Computed values

- SSb (No. 164), point defect Bi_{Sb} (site 2 of 3), 1 in 18: r²SCAN+D4 (remark: doubtful: the cells may differ in a second way, such as a distortion that only some of them made, so their differences needn't come from the stated change) substitution energy -0.59 eV
- Ca9Sn3O2 (P-3m1), Sr substituting for Ca (14-fold site), 1 in 18: PBEsol+D3(BJ) (remark: doubtful: it includes the strain energy of another functional's geometry) substitution energy 0.31 eV
- Al3RuTa2 (No. 194), (10-10) face, 13.3 Å film: r²SCAN+SOC work function 4.13 eV
- BiSSbSe2 (No. 10): LDA bulk modulus 46 GPa
- YLuO3 (R3c), neutral Y-on-Lu antisite, 30-atom cell, from the pure elements: rev-vdW-DF2 (remark: doubtful: it includes the strain energy of another functional's geometry) formation energy 0.00 eV
- Ruddlesden-Popper Ba2SnO4 (I4/mmm), Be substituting for Sn, 1 in 5: HSE06 theoretical widest gap near the Fermi level 3.140 eV, theoretical gap between filled and empty levels 1.055 eV, net spin moment of the cell 2 μB, largest spin moment on one atom 0.480 μB
- Al2BeTe4 (No. 82), neutral point defect V_{Al} (site 2 of 2), 35-atom cell: AM05 net spin moment of the cell 0.997 μB, largest spin moment on one atom 0.115 μB
- HfO2 (P42/nmc): PET-OMat-S+D3(BJ) (machine-learned potential) volume 11.0 Å³ per atom [measured: HfO2 (P21/c): volume = 11.53 Å³/atom (diffraction)]
- Ba2CdP2 (No. 36), (100) face, 8.9 Å film: PBEsol surface energy 0.84 J/m²
- Si3Y5 (No. 140), neutral point defect V_{Y} (8-fold site), 32-atom cell: HSE06 density of states within about 0.4 eV of the Fermi level 0.679 states/eV per atom
- O1-NiO2 (P-3m1), Sc substituting for Ni, 1 in 9: LDA (remark: doubtful) net spin moment of the cell 0.001 μB, largest spin moment on one atom 0.000 μB
- AlAs4Ga4Sb (No. 160), (11-20) face, 4.1 Å film: optPBE-vdW (remark: doubtful: it includes the strain energy of another functional's geometry) surface energy 0.53 J/m²
- CsRb3Pd2Se4 (Cm): r2SCAN bulk modulus 29 GPa
- AgCo2NiF8 (Cmmm), (100) surface, 9.9 Å film: PBEsol (remark: not the ground state) work function 6.62 eV
- O8Si3W (No. 21): r2SCAN (remark: doubtful: the cell and its end members may not have kept one structure) energy of mixing from WO2 and SiO2 in the I41/amd structure 246.8 meV/atom
- Cl2F2La2Se (No. 166), freestanding sheet, 1 layer: rVV10 ionization potential 6.78 eV